First-principles data

We ran optB88-vdW on europium hexaboride (space group #221) and found that its volume per atom is 10.2 Å^3/atom. In the lab, it shows a volume of 10.51 Å³/atom (diffraction).
We ran SCAN on Bi1 Mn2 O5 (space group #55) (remark: in its own antiferromagnetic order) and found that its magnetization M is 0.00 μB per atom.
When V2CAs MAX phase is calculated with vdW-DF3-opt2, the longitudinal velocity of sound is 7.45 km s⁻¹, the vT is 4.26 km s⁻¹ and the characteristic Debye temperature Θ is 615 K. As measured, it has a Debye temperature of 444 K (211 MAX phase, calorimetric).
We ran LAK on MgCu2 (space group Fd-3m) and found that its formation energy per atom is -0.10 eV atom⁻¹. In the lab, it shows a formation enthalpy of -35 kJ/mol, or -0.12 eV per atom (by solution calorimetry in liquid aluminium).
We ran PBE+U on Ag6 Mo10 O33 (space group #2) (remark: it relaxed far from the starting structure; of the electrons alone, at long wavelengths) and found that its refractive index (RI) is 2.20 and its refractive index anisotropy (Δn) is 0.316.
When gamma-CuBr (space group F-43m) is calculated with BLYP, the formation energy per atom is -0.34 eV atom⁻¹. When it is measured, the formation enthalpy is -104.6 kJ/mol (298 K).
When diaoyudaoite (sodium beta-alumina) is calculated with DFT-LDA, the unit cell dimension a is 5.559 Å and the cell parameter along the c axis is 22.407 Å. As measured, NaAl11O17 (P63/mmc) has a = 5.58, c = 22.45 Å (β-alumina).
When B8 Ce15 N25 (space group #167) is calculated with RPBE, the formation energy per atom is -1.24 eV atom⁻¹.
When stibnite Sb2S3 (space group Pnma) is calculated with GGA-PBE, the calculated VBM–CBM gap is 1.31 eV. Measurements on Sb2S3 (Pnma) find a band gap of 1.73 eV (orthorhombic layered stibnite, single crystal, UV-visible absorption).
We ran optB88-vdW on pyrite-type SiP2 (space group Pa-3) and found that its formation energy per atom is -0.11 eV atom⁻¹.
We ran HSE on chalcopyrite copper gallium diselenide and found that its K0 is 65 GPa. As measured, it has a bulk modulus of 71 GPa (chalcopyrite).
When α-zirconium is calculated with LAK, the K0 is 92 GPa. When it is measured, the bulk modulus is 94.9 GPa (298 K).
We ran revPBE on szomolnokite (FeSO4·H2O) and found that its Fe spin moment is 3.38 μB.
When rock-salt MgS (space group Fm-3m) is calculated with RPBE, the optical dielectric constant is 5.31. Measurements on it find an electronic permittivity of 5.11 (rock-salt).
When orthorhombic ZnSb (space group Pbca) is calculated with revPBE+D3, the longitudinal velocity of sound is 3.88 km s⁻¹, the vT is 2.15 km s⁻¹ and the characteristic Debye temperature Θ is 248 K. Experimentally, it has a longitudinal speed of sound of 3.912 km/s (300 K, Hill average of the ultrasonic elastic constants of Balazyuk et al.), a transverse speed of sound of 2.245 km/s (300 K, Hill average of the ultrasonic elastic constants of Balazyuk et al.) and a Debye temperature of 225 K (orthorhombic, 80 K).
When half-Heusler HfNiSn (space group F-43m) is calculated with revPBE+D3, the elastic stiffness c33 is 264 GPa, the elastic stiffness c44 is 80.1 GPa and the elastic stiffness c66 is 80.1 GPa.
When β-potassium sulfate is calculated with LAK, the K0 is 42 GPa.
When Zr2Ga (space group I4/mcm) is calculated with PBE+D3, the unit cell dimension a is 6.625 Å and the cell parameter along the c axis is 5.395 Å. In the lab, it shows a = 6.708, c = 5.437 Å (diffraction).
We ran BLYP on cerium tritelluride (space group #63) (remark: it relaxed far from the starting structure) and found that its unit cell dimension a is 4.505 Å, its b-axis lattice constant is 37.599 Å and its cell parameter along the c axis is 4.559 Å. As measured, it has b = 26.02 Å (single crystal, X-ray diffraction, on the paper's own axes).
When siderite (FeCO3) (space group R-3c) is calculated with PBE0, the shear modulus of a randomly oriented polycrystal is 43.8 GPa, the Young's modulus (isotropic average) is 117 GPa, the ν (polycrystalline) is 0.336, the elastic stiffness c11 is 217 GPa, the elastic stiffness c12 is 117 GPa and the elastic stiffness c13 is 75.7 GPa. Measurements on it find a shear modulus of 51 GPa (siderite, isotropic polycrystalline average), a Poisson's ratio of 0.32 (siderite, isotropic polycrystal average), a C11 of 229 GPa (by Brillouin spectroscopy), a C12 of 112 GPa (by Brillouin spectroscopy) and a C13 of 75 GPa (by Brillouin spectroscopy). Measurements on FeCO3 (siderite, R-3c) find a Young's modulus of 125 GPa (film, 298 K, average, polycrystalline corrosion scale grown on carbon steel, Vickers micro-indentation).
When Rb2CuCl4 (space group Cmce) is calculated with r2SCANh, the unit cell dimension a is 15.639 Å, the b-axis lattice constant is 7.160 Å and the cell parameter along the c axis is 7.160 Å. As measured, it has a = 15.534, b = 7.197, c = 7.187 Å (diffraction, on the paper's own axes).
We ran LAK on rock-salt RbCl (space group Fm-3m) and found that its unit cell dimension a is 6.546 Å. In the lab, it shows a = 6.581 Å (298 K).
When sodium magnesium fluoride (space group #62) is calculated with OFR2, the volume per atom is 11.0 Å^3/atom. In experiments on it, the volume is 11.27 Å³/atom (275 K, diffraction).
When L21 Ru2VSi is calculated with r2SCANh (remark: in its own antiferromagnetic order), the magnetization M is 0.00 μB per atom.